Simulation summary

PBEsol0+SOC predicts that monoclinic SrAsH in P2₁/m, monoclinic has a computed smallest direct gap of 1.778 eV, a shear modulus (Hill average) of 23.86 GPa, a Young's modulus (Hill average) of 59.32 GPa, a Poisson's ratio (Hill average) of 0.243, a longitudinal speed of sound in a polycrystal of 4.092 km/s and a transverse speed of sound in a polycrystal of 2.384 km/s.
r2SCAN meta-GGA predicts that 8H-ZnS (ε_biax = -3.6% in the (10-10) plane, all other strains zero) has a lowest optical phonon at the zone centre (negative if imaginary) of 31.45 cm⁻¹.
r2SCAN meta-GGA gives Cd2HgZn3S6 in P3m1 (+2% biaxial strain in the (10-10) plane, other dimensions held) (remark: without LO-TO splitting) a top optical phonon of 320 cm-1.
B3LYP gives argutite (GeO₂) (applied [001]–[110] shear of +4.5%) a computed smallest direct gap of 3.638 eV, an energy relative to the unstrained cell of 8.891 meV/atom and a shear stress of 6.621 GPa. Measurements on unstrained GeO2 (rutile, P42/mnm) find a band gap of 4.68 eV (10 K, optical absorption).